Calculations on a (010) slab of hafnium tin oxide HfSnO4 in #65 with r2SCAN yield an E_vac − E_VBM of 7.65 eV. With r2SCAN, we obtain for pyrochlore neodymium zirconate an average volume per atom of 14.0 Å³ per atom. When it is measured, the volume is 13.86 Å³/atom (diffraction). With r²SCAN+U, we obtain for the magnesium vanadium oxide Mg2VO3 in #164 (remark: without scattering by spins) a lattice thermal conductivity along the a axis at 300 K from the Boltzmann transport equation with r2SCAN+U of 31.04 W/m-K, a lattice thermal conductivity along the b axis at 300 K (BTE, r2SCAN+U) of 31.04 W/m-K, a phonon thermal conductivity in the c direction at 300 K from the BTE with r2SCAN+U force constants of 22.47 W/m-K, a maximum directional κ_L at 300 K from the r2SCAN+U phonon Boltzmann transport equation of 31.04 W/m-K and a r2SCAN+U BTE mean phonon thermal conductivity at 300 K neglecting phonon-isotope scattering of 30.22 W/m-K. Calculations on Mg2RuH4 in Cmcm with HSE06 yield a calculated smallest direct band-gap energy E_g,dir of 2.97 eV. Calculations on LiLa2O2(AsO4) in C2 with r2SCAN yield a compression modulus of 105 GPa. With Boltzmann equation in the hybrid HSE06, we obtain for NiGeO3 in P21/c (temperature: 300) a HSE06 average phonon linewidth-to-frequency ratio at 300 K of 1.5 % and a fraction of the lattice thermal conductivity due to wave-like tunneling at 300 K with the HSE06 hybrid functional of 8.00 %. With r2SCAN, we obtain for the cadmium zinc telluride CdZn3Te4 in #215 a calculated smallest direct band-gap energy E_g,dir of 1.53 eV. With r2SCAN, we obtain for a (110) slab of lithium gold aluminum arsenide Li2AuAlAs2 in #33 a specific surface energy of 0.58 J m⁻². Calculations on Mg4CrS5 in C2/m with r2SCAN yield a total magnetic moment per atom of 0.00 Bohr magnetons per atom. With r²SCANh, we obtain for the calcium iron osmium oxide Ca2FeOsO6 in #14 a total magnetic moment per atom of 0.00 Bohr magnetons per atom. Calculations on HgGa2SiAs4 in #121 with r²SCAN with the gap of HSE06, with independent particles yield a film extinction coefficient at 365 nm of 1.81 and a refractive index n of the film at 365 nm of 3.76. With r2SCAN, we obtain for Al2AsS4 in #126 a density of 2.72 g cm⁻³, a signed distance to the hull of all other phases (positive above) of 61 meV atom⁻¹ and a cohesive energy of the solid of 4.00 eV per atom.